Compound	Symmetry	System	observed	Functional	Computed electronic band gap [eV]
barium iridium oxide Ba₂IrO₄	I4/mmm	+2.4% shear deformation between [100] and [001]	Ba2IrO4 (I4/mmm): band gap = 0.11 eV (film, 295 K, optical absorption edge)	optB88-vdW	0.00